Simulation summary

Formula	Space group	Case	experiment	Theory	Result
TeS2	P-3m1	-	-	r2SCAN+rVV10	crystal density 4.32 g/cm³; cohesive energy per atom 2.80 eV/atom
Zn3O2Se	P1, no. 1	-	-	r2SCAN+rVV10	magnetic moment 0.00 μB per atom
cesium potassium osmium oxide Cs2KOsO6	Pmm2, no. 25	nonmagnetic calculation	-	DFT (r2SCAN)	E_f -1.45 eV/atom
strontium lanthanum arsenide Sr3La2As4	Cmc2_1, no. 36	-	-	DFT (r2SCAN)	calculated minimum direct band gap 0.96 eV
SrFe2SiO5	P-1, no. 2	-	-	r2SCAN+U	cell volume per atom 12.5 Å³/atom
InSbSe3	C2/m, no. 12	-	-	r2SCAN+rVV10	cell volume per atom 26.8 Å³/atom
thallium silver tin telluride TlAgSn2Te2	P3m1, no. 156	-	-	r2SCAN+rVV10	cell volume per atom 34.7 Å³/atom
MgSb2SiTe6	Pnma, no. 62	-	-	r2SCAN+rVV10	crystal density 5.18 g/cm³; E_hull (compound itself excluded from the hull) 96 meV per atom; cohesive energy per atom 2.94 eV/atom
strontium zinc cobalt oxide Sr2ZnCoO4	Pmc2_1, no. 26	-	-	r2SCAN+U	highest magnetic moment on any atom 2.41 μB; magnetic polarization J 0.00 T; ferromagnetic stabilization energy relative to the lowest competing magnetic order -75 meV per magnetic atom
YSc4N5	C2/m	-	-	DFT (r2SCAN)	magnetic moment 0.00 μB per atom
zinc aluminum selenide	Imma, no. 74	-	ZnAl2Se4 (I-4): volume 23.58 Å³/atom (diffraction)	DFT (r2SCAN)	cell volume per atom 21.4 Å³/atom
titanium boride Ti3B	Cmcm, no. 63	-	-	DFT (r2SCAN)	E_f -0.35 eV/atom
KFeO2	Cc	-	KFeO2 (Pbca): ordered moment 3.91 μB (for Fe)	r2SCAN+U	highest magnetic moment on any atom 3.68 μB; magnetic polarization J 0.00 T; ferromagnetic stabilization energy relative to the lowest competing magnetic order -313 meV per magnetic atom
Co2NiAs	Cmcm	double counting: fixed, bands: r2scan, kelvin: 600	-	r2SCAN+DMFT at 600 K with a fixed double counting, paramagnetic	DMFT-calculated electronic gap of the paramagnet 0.0 eV; max. long-lived local moment mz (DMFT, PM phase) 0.47 μB; largest equal-time local moment along one axis in DMFT 1.51 μB
copper(II) orthophosphate	P2_1/c, no. 14	-	-	DFT (r2SCAN)	maximum altermagnetic splitting ΔE_max 0.09 eV; average altermagnetic spin splitting 0.011 eV; energy gain of the most stable altermagnetic configuration over the lowest non-altermagnetic one 0.2 meV per magnetic atom
CmCo2	I4_1/amd, no. 141	-	-	DFT (r2SCAN)	bulk elastic modulus 105 GPa